Computed values

| crystal | symmetry | case | functional | remark | result | experiment |
|---|---|---|---|---|---|---|
| intermetallic Mn3Fe9NiPt2 | Cm, No. 8 | - | GGA-PBEsol | doubtful | net moment 1.03 μB/atom | - |
| hafnium chloride HfCl4 | P2/c, No. 13 | (001) in-plane biaxial strain of +1% | rev-vdW-DF2 | - | volume 27.4 Å³/atom | unstrained HfCl4 (P2/c): volume = 27.35 Å³/atom (diffraction) |